compound  symmetry  method  result  expt.
Zn2MgO3  P3m1, No. 156  GGA-PBEsol  lattice constant a 3.229 angstrom; cell parameter along the c axis 7.862 angstrom; density 4.749 g/cm³; mean NN distance 1.969 angstrom  -
PtGe  R-3m  GGA-PBE  average volume per atom 22.4 Å3/atom  PtGe (Pnma): volume 16.14 Å³/atom (diffraction)